Simulation summary

Q: What does HSE06 give for rhombohedral HgBe<sub>3</sub>S<sub>3</sub>Se in R3m?
A: The E<sub>form</sub> is -0.81 eV atom⁻¹.

Task: estimate the PET-OMAD-S (machine-learned potential) result for rhombohedral Sr<sub>2</sub>STe in R-3m.
Answer: compression modulus 45 GPa

Task: estimate the PET-OMat-S (machine-learned potential) result for trigonal Pt<sub>2</sub>SiGe<sub>3</sub> in P3m1 (on the lattice of Sn2SiGe3) (remark: doubtful: a control may not isolate what it is meant to, or may not be quite as described; without LO-TO splitting).
Answer: highest Γ-point phonon frequency 344 cm^-1

Q: What does PBEsol give for monoclinic Ba<sub>3</sub>SrGe<sub>2</sub>Te<sub>8</sub> in Pm (remark: without LO-TO splitting)?
A: The highest Γ-point phonon frequency is 234 cm^-1.

Q: What does r²SCAN give for ScTiSnN in P63mc?
A: The cell volume per atom is 15.5 Å3/atom.

Task: estimate the HSEsol result for orthorhombic WO<sub>2</sub>F<sub>2</sub> in Cmcm.
Answer: theoretical E<sub>gap</sub> 4.14 eV

Q: What does SevenNet-l3i5 (machine-learned potential) give for Cu2CdSiSe4 in Pmn21 (+1% uniaxial strain along [010])?
A: The cell volume per atom is 23.2 Å3/atom.

Task: estimate the MACE-MPA-0+D3(BJ) (machine-learned potential) result for monoclinic LiBO<sub>2</sub> in C2/c (remark: without LO-TO splitting).
Answer: highest Γ-point phonon frequency 1115 cm^-1

Q: What does PBEsol give for ScNi4Al in Cmmm?
A: The density of states N(E) averaged over approximately E<sub>F</sub> ± 0.2 eV is 0.584 states/eV per atom, the isotropic shear modulus μ (Hill approximation) is 80.62 GPa, the VRH Young's modulus is 207.9 GPa, the Poisson's ratio from the Hill-averaged bulk and shear moduli is 0.290, the polycrystalline longitudinal elastic wave velocity v<sub>l</sub> is 6.425 km s⁻¹ and the isotropic aggregate V<sub>S</sub> is 3.496 km s⁻¹.

Q: What does PBEsol give for rhombohedral SrCu<sub>2</sub>Cd in R-3m?
A: The E<sub>form</sub> is -0.08 eV atom⁻¹.

Q: What does PET-MAD-S 1.6 (machine-learned potential) give for SrCaNI in P-3m1?
A: The E<sub>form</sub> is -1.41 eV atom⁻¹.

Task: estimate the PBEsol result for rhombohedral Lu<sub>6</sub>WO<sub>12</sub> in R-3.
Answer: E<sub>form</sub> -3.37 eV atom⁻¹

Task: estimate the LDA result for monoclinic K<sub>2</sub>TlInO<sub>4</sub> in P2/m.
Answer: cell volume per atom 14.6 Å3/atom

Q: What does CHGNet 0.3.0+D3(BJ) (machine-learned potential) give for trigonal Sr<sub>2</sub>CoZnO<sub>2</sub>Se<sub>2</sub> in P3m1 (-1.5% uniaxial strain along [11-20], other dimensions held) (remark: not the ground state)?
A: The lowest optical phonon frequency at Γ (imaginary shown as negative) is 52.58 cm^-1.

Q: What does PET-OMat-S (machine-learned potential) give for monoclinic La<sub>2</sub>AgAuIn<sub>2</sub>Ga<sub>4</sub> in C2 (+1.6% biaxial strain in the (001) plane) (remark: without LO-TO splitting)?
A: The highest Γ-point phonon frequency is 209 cm^-1.

Q: What does HSE06 give for tetragonal Ta<sub>3</sub>MnRh<sub>4</sub> in I4/mmm (remark: without LO-TO splitting)?
A: The highest Γ-point phonon frequency is 241 cm^-1.

Q: What does r²SCAN give for tetragonal Ga<sub>3</sub>P<sub>2</sub>Sb in P-4m2?
A: The lowest optical phonon frequency at Γ (imaginary shown as negative) is 47.34 cm^-1.

Task: estimate the r²SCAN result for Ti3FeIrGa3 in P-6.
Answer: cell volume per atom 15.0 Å3/atom

In experiments on VSi2 (P6422), the volume is 12.82 Å³/atom (diffraction).
Q: What does AM05 give for VSi2 in Fddd?
A: The cell volume per atom is 12.4 Å3/atom.

Task: estimate the MS-PBEl result for MgFeNi2C in P4/mmm, tetragonal (uniaxial ε_[100] = -1.5%, ε⊥ = 0).
Answer: density of states N(E) averaged over approximately E<sub>F</sub> ± 0.2 eV 0.625 states/eV per atom, spin polarisation in the vicinity of the Fermi level 41.14 % and maximum local spin moment 1.781 μ_B

In experiments on NaTaO3 (perovskite), the band gap is 4.0 eV (approximate value).
Q: What does PBEsol0 give for cubic NaTaO<sub>3</sub>?
A: The theoretical E<sub>gap</sub> is 4.34 eV.

Task: estimate the HSE06 result for rhombohedral In<sub>5</sub>Al<sub>2</sub>P<sub>4</sub>As<sub>3</sub> in R3m (+2.4% biaxial strain in the (0001) plane).
Answer: lowest optical phonon frequency at Γ (imaginary shown as negative) 31.81 cm^-1

Q: What does HSE06 give for tetragonal La<sub>3</sub>AlO in P4/mmm (remark: without LO-TO splitting)?
A: The highest Γ-point phonon frequency is 321 cm^-1.

Q: What does vdW-DF-C09 give for cubic ScIrAg<sub>6</sub> in Fm-3m (on the lattice of ScIrRh6)?
A: The theoretical E<sub>gap</sub> is 0.00 eV.